Computed values

According to v2-sregTM, tetragonal CoCuF4 (cobalt copper fluoride) (No. 113) (2:2 superlattice) (remark: doubtful: the run may have ended in a false, metastable or unconverged electronic or spin state) has a magnetic moment of 0.55 μB per atom.
At the PBEsol+SOC level, trigonal Fe-Ni compound FeNi2 (No. 164) shows a magnetic moment of 1.24 μB per atom. In the lab, FeNi2 (alloy, Fm-3m) shows a saturation moment per atom of 1.444 μB (2 K, SQUID).
According to rVV10, an atomically thin sheet of MnSeTe (bilayer, parallel stacking, Se over Se) has a magnetic moment of 0.99 μB per atom.
According to r2SCAN+SOC, tetragonal Fe-Co-Ir-Cu compound Fe3Co2Ir2Cu (No. 99) (1:1 superlattice) has a magnetic moment of 1.73 μB per atom.